Computed values

HfW2Ti5C8 (C2/m) | DFT (PBE) | volume per atom 10.5 Å³/atom
Nb3CN2 (P-3m1), +1.2% biaxial strain in the (0001) plane | DFT (PBEsol) | volume per atom 10.8 Å³/atom
Co2SiO4 (Fd-3m), at 8 GPa | rigid-ion Morse (force field) | volume per atom 9.3 Å³/atom; vs experimental value: Co2SiO4 (Pnma) at ambient pressure: volume 10.51 Å³/atom (55 K, diffraction)
MoWGe2Si2 (Amm2, orthorhombic), +1% (001) biaxial strain | DFT (PBE) | volume per atom 14.7 Å³/atom
lanthanum zinc tin carbide (La6ZnSnC2) (P4/mmm, tetragonal) | SevenNet-l3i5 (machine-learned potential) | volume per atom 28.5 Å³/atom
Hg3Pb3S2Se4 (P4mm, tetragonal) | DFT (r2SCAN) | volume per atom 25.9 Å³/atom
AgVO3 (Fd-3m) | DFT (PBEsol) | volume per atom 12.0 Å³/atom; vs experimental value: AgVO3 (C2/c): volume 14.08 Å³/atom (diffraction)
BN (P-6m2, hexagonal) | PBE+D2 | volume per atom 8.3 Å³/atom; vs experimental value: BN (F-43m): volume 5.91 Å³/atom (diffraction)